DFT results

cubic perovskite caesium calcium fluoride | PET-OMat-S (machine-learned potential) (remark: without LO-TO splitting) | highest zone-center phonon: 332 cm-1
CuF4Ga (R-3m) | SevenNet-l3i5 (machine-learned potential) | formation energy: -1.89 eV/atom
CsO6S2 (R-3m) | MACE-MPA-0 (machine-learned potential) | volume: 11.6 Å³/atom
ThCr2Si2-type As2BaCo2 | DFT (PBE) | formation energy: -0.58 eV/atom
tripotassium phosphide (P63/mmc), shear strain of +3.6% between the [1-100] and [0001] directions | DFT-LDA | energy relative to the unstrained cell: 0.786 meV/atom | shear stress: 0.217 GPa
Al3RuTi2 (I-4m2), ε_biax = -1.2% in the (001) plane | DFT (r2SCAN) | density of states within about 0.4 eV of the Fermi level: 0.484 states/eV per atom
Al2LaO6Sc (R32) | DFT-LDA | electron effective mass: 2.35 m_e
8H-SiC (P63mc), +1.6% biaxial strain in the (0001) plane | PBE+D3(BJ) | calculated smallest direct gap: 2.859 eV [experiment: unstrained SiC (3C, F-43m): smallest direct gap 5.8 eV (X5v-X1c critical point transition, assigned with band calculation, reflectivity)]
AlAsIn2Sb2 (F222) | TPSS | volume: 24.6 Å³/atom
SnSi9 (I-4m2), +1% uniaxial strain along [001] | GFN1-xTB (tight binding) | volume: 22.9 Å³/atom
GaAlP2 (R3m), -1.5% uniaxial strain along [1-100] | DFT (PBE) (remark: doubtful) | electron effective mass: 0.32 m_e
trigonal tellurium, uniaxial strain ∥ [1-100]: -3% | PBE+D3(BJ) (remark: without LO-TO splitting) | highest zone-center phonon: 127 cm-1 [experiment: unstrained Te (crystalline tellurium, P3121): highest zone-centre phonon 142 cm⁻¹ (Raman scattering)]
LiCdN (P21/c) | DFT (PBEsol) | shear modulus (Hill average): 32.20 GPa | Young's modulus (Hill average): 83.95 GPa | highest zone-centre vibration of the computed cell: 533.0 cm⁻¹ | Poisson's ratio (Hill average): 0.304 | longitudinal speed of sound in a polycrystal: 4.544 km/s | transverse speed of sound in a polycrystal: 2.413 km/s
molybdenum(IV) selenide, isolated sheet | revPBE | electron affinity: 3.89 eV
Au3In2Sn (C2/m) | PET-OMAD-S (machine-learned potential) | bulk modulus: 81 GPa
O9Ta2Zn4 (P-3c1), ε_biax = -1% in the (0001) plane | PET-MAD-S 1.6 (machine-learned potential) | volume: 10.8 Å³/atom
orthorhombic gadolinium scandium oxide, ε_biax = +2% in the (001) plane | DFT (PBE) | magnetic moment: 1.40 μB/atom
HfO4Sn (Cmmm), uniaxial strain ∥ [010]: -1.5% | SCAN | energy relative to the unstrained cell: 4.241 meV/atom | uniaxial stress, positive in tension: -6.974 GPa
Al3Ga5N8 (Cm), uniaxial strain ∥ [001]: +2% | DFT (PBEsol) | lattice constant a: 10.30 Å | lattice constant b: 6.282 Å | lattice constant c: 7.637 Å | density: 5.052 g/cm³ | mean distance to the nearest neighbour: 1.918 Å | shortest distance from Ga to its first shell of neighbours: 1.932 Å
MoSe4W, isolated sheet, at the lattice parameters of WMoS4 | DFT (r2SCAN) | ionization potential: 5.24 eV
CGe3 (Pmn21), at the lattice parameters of Si3C | DFT (PBEsol) | calculated band gap: 0.00 eV
YAgSi (P-62m) | DFT (PBEsol) | formation energy: -0.69 eV/atom
potassium aluminium molybdate (P-3m1), 1.5 GPa | DFT (PBEsol) | calculated smallest direct gap: 3.946 eV
Al3B5N8 (Pmm2), 2 GPa | rev-vdW-DF2 | lattice constant a: 2.700 Å | lattice constant b: 6.016 Å | lattice constant c: 9.693 Å | density: 2.605 g/cm³ | mean distance to the nearest neighbour: 1.524 Å | shortest distance from Al to its first shell of neighbours: 1.693 Å